wurtzite GaP [P6$_{3}$mc], (10-10) surface plane, 10.1 Å slab
functional: DFT-PBE
electron affinity (EA): 3.79 eV
experimental value: GaP (F-43m): electron affinity = 4 eV (300 K)

PdNiSi$_{2}$ [Pmn2$_{1}$], (100) surface plane, 11.9 Å slab
functional: DFT-PBE
density of states N(E) averaged over approximately E$_{F}$ ± 0.2 eV: 0.381 states/eV per atom

ZrVN$_{2}$ [R-3m]
functional: DFT-PBEsol
density of states N(E) averaged over approximately E$_{F}$ ± 0.2 eV: 0.485 states/eV per atom
⟨v$_{F}$⟩: 4.501 10⁵ m/s

ZrGeSi [F222]
functional: DFT-r2SCAN
mean atomic volume: 17.3 Å³/atom

VTiGe$_{2}$ [Immm], (100) surface plane, 5.3 Å slab
functional: DFT-PBE
calculated band-gap energy: 0.00 eV

AuGaAl [R-3m], Pt on the Au site (PtAu), 1 out of 8
functional: DFT-PBE
density of states N(E) averaged over approximately E$_{F}$ ± 0.4 eV: 0.286 states/eV per atom

Al$_{3}$SbP$_{2}$ [Cc], neutral Sb monovacancy (VSb), 36-atom simulation cell, with respect to the elemental phases
functional: DFT-PBE
remark: doubtful
E$_{form}$: 3.23 eV

ordered Ge$_{0.75}$Si$_{0.25}$ [R3m]
functional: DFT-PBE
a: 4.013 Å
c-axis lattice parameter: 19.66 Å

L11 CoPt [R-3m], (11-20) surface, 5.3 Å film
functional: MEAM (force field)
γ$_{surf}$: 2.31 J/m²

MoSi2-type Au$_{2}$Al, (001) surface plane, 4.4 Å slab
functional: DFT-PBE
density of states N(E) averaged over approximately E$_{F}$ ± 0.2 eV: 0.431 states/eV per atom

Si5C [I-4m2], N substituting for C, 1 in 5
functional: DFT-PBEsol
substitutional energy: -0.64 eV

ScAlO$_{3}$ [R3c], Pb on the Al site (PbAl), with 12.5% lead
functional: DFT-PBE
total spin magnetic moment of the cell: 0.999 Bohr magnetons
largest on-site spin moment: 0.266 Bohr magnetons

MnNiTe$_{2}$ [P-3m1]
functional: DFT-PBE
mean atomic volume: 20.4 Å³/atom

ordered Sb$_{2}$S$_{1.5}$Te$_{1.5}$ [Cm]
functional: DFT-PBEsol
average distance from S to the nearest atom: 2.538 Å

MoNiSi [F-43m], (110) surface plane, 4.0 Å slab
functional: DFT-PBE
E$_{vac}$ − E$_{F}$: 4.60 eV

PtCu$_{3}$ [Pm-3m]
functional: optB88-vdW
remark: doubtful: it includes the strain energy of another functional's geometry
ΔE$_{f}$: -0.14 eV atom⁻¹
experimental value: formation enthalpy = -43.2 kJ/mol

ordered WS$_{1.5}$Se$_{0.5}$ [P3m1], neutral S monovacancy (VS) (site 3 of 3), 24-atom simulation cell, with respect to the elemental phases
functional: DFT (LDA)
remark: doubtful: it includes the strain energy of another functional's geometry
E$_{form}$: 3.96 eV

ilmenite-type MgSnO3 [R-3]
functional: DFT-PBEsol
ΔE$_{f}$: -2.24 eV atom⁻¹

ordered In$_{0.5}$Ga$_{0.5}$S [R3m], 2D sheet, 2 ML
functional: r²SCAN+D3(BJ)
remark: doubtful
E$_{vac}$ − E$_{VBM}$: 5.92 eV

alpha-Ga2O3 [R-3c], (0001) surface, 6.7 Å film
functional: DFT-PBEsol
nearest-neighbor distance averaged over all atoms: 1.866 Å
z$_{max}$ − z$_{min}$ of the slab's atomic positions: 4.505 Å
minimum interatomic distance: 1.781 Å

Si$_{2}$CGe [Pmn2$_{1}$], (110) surface plane, 12.7 Å slab
functional: vdW-DF-C09
remark: doubtful: it includes the strain energy of another functional's geometry
γ$_{surf}$: 1.76 J/m²

Al, (111) surface plane, 11.7 Å slab
functional: DFT-PBEsol
E$_{vac}$ − E$_{F}$: 4.16 eV
experimental value: work function = 4.25 eV (fcc, (111) face)

InSe [R3m], 2D sheet, 3 ML
functional: DFT (LDA)
electron affinity (EA): 4.80 eV
experimental value: InSe (layered, R3m): electron affinity = 4.45 eV (few layers)

VMoGe4 [P21/m]
functional: DFT-PBEsol
mean atomic volume: 15.2 Å³/atom